{"formula": "InGaAl2O6", "sg": "Cm", "xc": "PBE+D3(BJ)", "hole mass (harmonic mean over directions) [m_e]": 2.887}
{"formula": "orthorhombic MgGeN2 (010) surface", "sg": "Pna2_1", "case": "16.6 Å slab", "xc": "PBEsol", "mean distance to the nearest neighbour [Å]": 1.893, "distance between the film's outermost nuclei [Å]": 15.21, "shortest distance between two atoms [Å]": 1.748}
{"formula": "K2AgBiSb2", "sg": "P-4m2", "case": "neutral Sb vacancy, 24-atom cell", "xc": "PW91", "remark": "doubtful", "density of states within about 0.4 eV of the Fermi level [states/eV per atom]": 0.245}
{"formula": "MoC (10-10) surface", "sg": "P6_3/mmc", "case": "5.0 Å slab", "xc": "rVV10", "density of states within about 0.2 eV of the Fermi level [states/eV per atom]": 0.771}
{"formula": "BiSb3Se2Te4", "sg": "Cm", "case": "Bi_Sb^× center (site 2 of 3), supercell size: 30 atoms", "xc": "PBE0@PBE", "theoretical widest gap near the Fermi level [eV]": 0.461, "theoretical gap between filled and empty levels [eV]": 0.461}
{"formula": "YSc2N3", "sg": "Cmcm", "xc": "MACE-MPA-0 (machine-learned potential)", "volume [Å³/atom]": 12.7}
{"formula": "cubic SrTiO3", "sg": "Pm-3m", "case": "neutral Ti-on-Sr antisite, 40-atom cell", "xc": "PBE", "remark": "doubtful", "net spin moment of the cell [μB]": 1.978}
{"formula": "NbCo2Ni", "sg": "P4/mmm", "xc": "LDA", "remark": "doubtful: the average over energy may be far from the value at the Fermi level itself, and can even change the other way", "spin polarisation near the Fermi level [%]": -23.79}
{"formula": "Li4Zn4As3P", "sg": "P-43m", "xc": "PBE", "hole mass (harmonic mean over directions) [m_e]": 0.136, "shear modulus (Hill average) [GPa]": 42.73, "Young's modulus (Hill average) [GPa]": 102.4, "highest zone-centre vibration of the computed cell [cm⁻¹]": 367.4, "energy of mixing from LiZnP and LiZnAs in the F-43m structure [meV/atom]": 3.849, "Poisson's ratio (Hill average)": 0.198}
{"formula": "Cd2SiO4", "sg": "Pbam", "xc": "PBE+D3", "volume [Å³/atom]": 11.1}
{"formula": "Sn2STe (010) surface", "sg": "Cm", "case": "8.5 Å slab", "xc": "PBE", "electron affinity [eV]": 3.80}
{"formula": "Na4SnO3", "sg": "P1", "case": "V_Na^× center (site 4 of 4), supercell size: 32 atoms", "xc": "MS2", "largest spin moment on one atom [μB]": 0.076}
{"formula": "SnSi3Ge4", "sg": "C2", "case": "Sb_Si center (site 3 of 3), substituted fraction x = 1/12", "xc": "PET-OMAD-S (machine-learned potential)", "substitution energy [eV]": 0.62}
{"formula": "ScAlN2", "sg": "P4/mmm", "case": "(110) surface, 10.7 Å film", "xc": "PBEsol", "theoretical band gap [eV]": 1.23}
{"formula": "GeSb2S4", "sg": "R3m", "case": "V_S^× center (site 2 of 4), supercell size: 28 atoms, reference: pure elements", "xc": "SCAN", "remark": "doubtful: it includes the strain energy of another functional's geometry", "formation energy [eV]": 1.35}
{"formula": "VFeCoAl (110) surface", "sg": "F-43m", "case": "4.0 Å slab", "xc": "LDA", "work function [eV]": 4.87}
{"formula": "LiNCO", "sg": "Cm", "xc": "PBE", "volume [Å³/atom]": 11.3}
{"formula": "thortveitite-type In2Ge2O7 (110) surface", "sg": "C2/m", "case": "10.6 Å slab", "xc": "PBE", "theoretical band gap [eV]": 1.52, "experiment": "bulk In2Ge2O7 (C2/m): band gap 4.43 eV"}
{"formula": "ZrTiN", "sg": "Pmn21", "case": "neutral Ti-on-Zr antisite, 24-atom cell", "xc": "r2SCAN", "density of states within about 0.4 eV of the Fermi level [states/eV per atom]": 0.492}
{"formula": "H2Cd2O2BrCl (11-20) surface", "sg": "P3m1", "case": "5.5 Å slab", "xc": "r2SCAN", "remark": "doubtful: it includes the strain energy of another functional's geometry", "surface energy [J/m2]": 0.41}
{"formula": "layered Li2MnO3", "sg": "C2/m", "xc": "BLYP", "theoretical widest gap near the Fermi level [eV]": 1.888, "theoretical gap between filled and empty levels [eV]": 1.888, "experiment": "band gap 2.17 eV (powder, diffuse reflectance)"}
{"formula": "Y2TeO6 (10-11) surface", "sg": "R-3", "case": "14.7 Å slab", "xc": "HSE06@PBE", "theoretical band gap [eV]": 4.73}
{"formula": "chalcopyrite ZnSnP2 (110) surface", "case": "6.0 Å slab", "xc": "PBEsol", "ionization energy [eV]": 5.18, "experiment": "ZnSnP2 (I-42d): ionisation energy 5.2 eV"}
{"formula": "Sn4S3Se5", "sg": "Pm", "xc": "r2SCAN+D3(BJ)", "lattice constant a [Å]": 6.148, "lattice constant b [Å]": 3.768, "lattice constant c [Å]": 13.02}
{"formula": "CsCl-type RuSi", "sg": "Pm-3m", "case": "(110) surface, 6.2 Å film", "xc": "MACE-MPA-0 (machine-learned potential)", "surface energy [J/m2]": 1.81}
{"formula": "cristobalite-type BPO4", "sg": "I-4", "case": "V_B^× center, supercell size: 48 atoms, reference: pure elements", "xc": "r2SCAN", "formation energy [eV]": 11.92}
{"formula": "CsLaCdN2", "sg": "Cmc2_1", "xc": "PET-MAD-S 1.6 (machine-learned potential)", "volume [Å³/atom]": 21.3}
{"formula": "Mg4SiGe3N8", "sg": "P1", "xc": "PBE", "density [g/cm³]": 3.998, "mean distance to the nearest neighbour [Å]": 1.896, "lattice constant a [Å]": 5.182, "lattice constant b [Å]": 5.500, "lattice constant c [Å]": 6.634, "mean distance from Ge to its 4 nearest neighbours [Å]": 1.889}
{"formula": "zinc-blende HgTe", "xc": "PET-MAD-S 1.6 (machine-learned potential)", "volume [Å³/atom]": 35.6, "experiment": "volume 34.01 Å³/atom (diffraction)"}
{"formula": "BN", "sg": "P-6m2", "xc": "HSE06@PBE", "theoretical smallest direct gap [eV]": 5.832, "experiment": "BN (hexagonal (h-BN), P63/mmc): smallest direct gap 6.45 eV (film, doped, 300 K, photocurrent excitation spectroscopy)"}
{"formula": "O3-NaCoO2", "case": "V_Na^× center, supercell size: 28 atoms", "xc": "PBEsol", "net spin moment of the cell [μB]": 1.002, "largest spin moment on one atom [μB]": 0.129}
{"formula": "LaAlO3 (100) surface", "sg": "I4/mcm", "case": "5.4 Å slab", "xc": "PET-OMat-S (machine-learned potential)", "surface energy [J/m2]": 1.02}